DFT results

We ran DFT-LDA on rocksalt SSr in Fm3̄m (ε_biax = +1.2% in the (001) plane) and found that its volume is 26.4 Å³/atom. When unstrained SSr (Fm-3m) is measured, the volume is 27.26 Å³/atom (diffraction).